PBE0@PBE run on trigonal GaIn3S2Se2 (P3m1, no. 156) finished: computed smallest valence-to-conduction band gap at the same k-point = 1.717 eV
GLLB-SC run on monoclinic GeN4Si2 (P2_1/m, no. 11), -3% biaxial strain in the (001) plane finished: computed smallest valence-to-conduction band gap at the same k-point = 5.788 eV
HSE06 run on tetragonal LaO6Sc2Y (P4/mmm, no. 123) finished: computed smallest valence-to-conduction band gap at the same k-point = 4.050 eV
HSE06@PBE run on rhombohedral KO3RbSn2 (R-3m, no. 166), +0.5% biaxial strain in the (0001) plane finished: computed smallest valence-to-conduction band gap at the same k-point = 1.649 eV
PBE run on Rb5CuSe3 (P-62m) finished: computed smallest valence-to-conduction band gap at the same k-point = 0.435 eV
HSE06@PBE run on monoclinic MoO6W (Pc, no. 7), +1.2% shear strain between [001] and [010] finished: computed smallest valence-to-conduction band gap at the same k-point = 3.451 eV
vdW-DF-cx run on trigonal S3Se5Sn3Ti (P3m1, no. 156) finished: computed smallest valence-to-conduction band gap at the same k-point = 0.398 eV
HSE06@PBE run on cubic CaF6MgRb2 (Fm-3m, no. 225), +0.5% uniaxial strain along [001] finished: computed smallest valence-to-conduction band gap at the same k-point = 8.896 eV
GFN1-xTB (tight binding) run on orthorhombic As2B3P (Imm2, no. 44), +1.6% biaxial strain in the (100) plane finished: computed smallest valence-to-conduction band gap at the same k-point = 2.323 eV
r2SCAN+rVV10 run on trigonal tellurium finished: computed smallest valence-to-conduction band gap at the same k-point = 0.296 eV; vs experiment: band gap = 0.33 eV (0 K)
r2SCAN run on cubic CdMg3O4 (Pm-3m, no. 221), +1% biaxial strain in the (001) plane finished: computed smallest valence-to-conduction band gap at the same k-point = 3.763 eV
GW (G₀W₀@PBE) run on cubic Si7Sn (P-43m, no. 215), +1.5% uniaxial strain along [110] finished: computed smallest valence-to-conduction band gap at the same k-point = 0.570 eV
GFN1-xTB (tight binding) run on SnSi4Ge5 (I-4), +1% uniaxial strain along [001], other dimensions held finished: computed smallest valence-to-conduction band gap at the same k-point = 0.855 eV
HSE06@PBE run on CsCl-type cesium bromide, at 6 GPa finished: computed smallest valence-to-conduction band gap at the same k-point = 5.644 eV; vs experiment: CsBr (CsCl type, Pm-3m) at ambient pressure: band gap = 7.3 eV (mostly low-temperature values)
PBEsol run on Cu2InGaO4 (P-6m2), +1.5% uniaxial strain along [0001] finished: computed smallest valence-to-conduction band gap at the same k-point = 0.655 eV
TASK run on stannite-type silver zinc tin sulfide finished: computed smallest valence-to-conduction band gap at the same k-point = 1.154 eV
GW (G₀W₀@PBE) run on tetragonal rutile tin dioxide, +2% biaxial strain in the (001) plane finished: computed smallest valence-to-conduction band gap at the same k-point = 1.532 eV; vs experiment: unstrained SnO2 (P42/mnm): band gap = 3.6 eV (300 K, optical)
GW (G₀W₀@PBE) run on zinc-blende gallium arsenide, +6.75% shear strain between [110] and [001] finished: computed smallest valence-to-conduction band gap at the same k-point = 0.304 eV; vs experiment: unstrained GaAs (sphalerite, F-43m): band gap = 1.42 eV (298 K)
SCAN run on rhombohedral AlInO6Sc2 (R3, no. 146), +2% biaxial strain in the (0001) plane, other dimensions held finished: computed smallest valence-to-conduction band gap at the same k-point = 3.625 eV
PW91 run on GeSi5 (P31m), on the lattice of SnSi5 finished: computed smallest valence-to-conduction band gap at the same k-point = 0.617 eV
r2SCAN run on monoclinic AlGa2InP4 (Pm, no. 6) finished: computed smallest valence-to-conduction band gap at the same k-point = 1.472 eV
PBE+D3(BJ) run on triclinic Ge2Mg4N8SiSn (P1, no. 1), +0.75% shear strain between [001] and [100] finished: computed smallest valence-to-conduction band gap at the same k-point = 2.590 eV
PBE run on tetragonal BaCaO6Ti2 (P4mm, no. 99), +2% biaxial strain in the (001) plane finished: computed smallest valence-to-conduction band gap at the same k-point = 2.036 eV
LDA run on rhombohedral BeCd3Hg3S7 (R3m, no. 160) finished: computed smallest valence-to-conduction band gap at the same k-point = 0.158 eV